formula & space group & system & method & result & expt. \\
\hline
La$_{2}$NBr$_{2}$F & Ibam, no. 72 & gap: G0W0, wavelength: 589, thickness: 500 & r2SCAN with independent particles and G0W0's gap, at long wavelengths & long-wave refractive index by independent particles 2.03; long-wave birefringence by independent particles 0.055 & - \\
Pd$_{6}$LiTe & I4/mmm, no. 139 & - & r2SCAN & volume 15.3 Å³ per atom & - \\
hexagonal Laves phase zirconium dialuminide & - & - & the RPA on formation and cohesion (on r2SCAN's orbitals) & cohesive energy by the RPA 4.70 eV per atom & - \\
W$_{7}$Ti & Im$\bar{3}$m, no. 229 & oxygen at an interstitial site & r2SCAN & binding energy of one added O atom 1.03 eV; volume that one added O atom takes up 8.0 Å³; change of the cell's net moment with one O atom added 0.00 μB & - \\
Ti$_{8}$BeCa$_{7}$Te$_{8}$O$_{48}$ & P312, no. 149 & - & HSEsol & volume 12.2 Å³ per atom & - \\
Mg6In2N & P4/mmm & interstitial Be & r2SCAN & volume that one added Be atom takes up 28.0 Å³; change of the cell's net moment with one Be atom added 0.00 μB & - \\
hexagonal perovskite Nb$_{4}$Ba$_{5}$O$_{15}$ & - & - & HSE06 & calculated least direct gap 4.26 eV; calculated band gap with spin-orbit coupling 4.23 eV; density 6.28 g/cm³; energy above competing phases -21 meV/atom & smallest direct gap 3.9 eV (powder, diffuse reflectance), optical gap 3.91 eV (at an unstated temperature, from the onset of diffuse reflectance, on a powder) \\
calcium molybdate & I4$_{1}$/amd, no. 141 & - & G0W0 from r2SCAN & calculated band gap by G0W0 6.47 eV & CaMoO4 (I41/a): band gap 3.87 eV (powder, optical band gap) \\